Simulation summary

formula; symmetry; system; method; volume [Å³ per atom]; expt.
W6CoPtNi4; Amm2; under biaxial strain of -3% in the (100) plane; DFT-r2SCAN; 13; -
tetrachlorosilane; I-43m; at p = 2 GPa; rVV10; 27; -
ZrAu3; Pmmn; under biaxial strain of -1.5% in the (010) plane; DFT-PBEsol; 18; -
FeBi2PbO6; R3; R3 order with 42% unlike pairs; PET-OMat-S (machine-learned potential); 15; -
CdI2-type palladium ditelluride; -; -; DFT-r2SCAN; 25; volume = 23.90 Å³/atom (113 K, diffraction)
dreyerite (bismuth orthovanadate); -; under biaxial strain of +2.4% in the (001) plane; DFT-PBEsol; 15; unstrained BiVO4 (I41/amd): volume = 14.63 Å³/atom (diffraction)
Pt2Mo-type VNi2; Immm; +2.4% biaxial strain in the (001) plane; HISS; 11; unstrained VNi2 (Immm): volume = 11.57 Å³/atom (diffraction)
Cr5Ga2C3; R-3m; at p = 4 GPa; PET-OMat-S (machine-learned potential); 10; -
monoclinic benzene (C6H6); -; -; r²SCAN+D3(BJ); 9; volume = 9.30 Å³/atom (298 K, diffraction)
Rb3ReH6; Fm-3m; -; PET-OMat-S (machine-learned potential); 18; -
ScSbS; P4/nmm; -; DFT-PBEsol; 21; -
TiTaCr; Imma; -; DFT-r2SCAN; 15; -
Ba2CoPtN; P4/mmm; at p = 4 GPa; DFT-PBEsol; 21; -
Ni4AgSe8; F-43m; -; DFT-PBEsol; 20; -
Sr3Ca3HfO8; C2/m; +2% uniaxial strain along [001]; DFT-HSE06; 16; -
Pb2SeTe; Pmn21; -; r²SCAN+rVV10; 32; -